Simulation summary

formula  symmetry  case  experimental value  method  cell volume per atom [Å³/atom]
cubic LiRhSiZn  F4̄3m  -  -  r2SCAN  13
rhombohedral Ga₂MgTe₄  R3̄m  -  -  HSE06+D3  29
DyUO4  Fd-3m  -  -  r2SCAN  13
trigonal Co₃FeNb₂O₉  P3̄  -  -  r²SCAN+rVV10  11
La3IrIn5  P-62m  -  -  r2SCAN  27
orthorhombic Ba₂Se₃Zn  Pnma  -  -  r²SCAN+rVV10  29
orthorhombic AsGaSc₂  Cmcm  -  -  r2SCAN  20
tetragonal PbSSeSr  P4/mmm  -  -  r²SCAN+rVV10  28
triclinic Li₃NaO₁₂V₄  P1  spin polarisation off  -  r2SCAN  12
M'-type gadolinium orthotantalate  -  -  volume = 12.61 Å³/atom (diffraction)  r2SCAN  13
hexagonal molybdenum(IV) sulfide  P6̄2c  -  MoS2 (R3m): volume = 17.73 Å³/atom (diffraction)  rev-vdW-DF2  19
rhombohedral Co₁₉Lu₁₅Ni₁₄  R3m  -  -  r2SCAN  14
rhombohedral lanthanum cobalt oxide  R3̄c  -  LaCoO3 (Pm-3m): volume = 11.15 Å³/atom (diffraction)  r²SCAN+U  11
RbCuZrS3  Pnma  -  -  r2SCAN  24
trigonal Mg₄Te₆Y  P3̄m1  -  -  r2SCAN  35
trigonal La₅O₁₂Sm₃  P3m1  -  -  HSE06  16
orthorhombic potassium lanthanum tetrafluoride  Pnma  -  -  r2SCAN  16
monoclinic Cu₂Mg₇N₁₈Ti₉  C2/m  -  -  r2SCAN  10
rhombohedral Al₉Sr₂  R3̄c  -  -  r2SCAN  22
tetragonal MnNi₂Pt₃  P4/mmm  -  -  r2SCAN  14
monoclinic Lu₂S₂Se  C2/c  -  -  r²SCAN+rVV10  24
tetragonal AlCs₂InO₄  I4̄  -  -  r2SCAN  19
orthorhombic B₂NiTi  Cmcm  -  -  r2SCAN  9
monoclinic N₂O₃Ti₃  C2/m  -  -  HSE06  11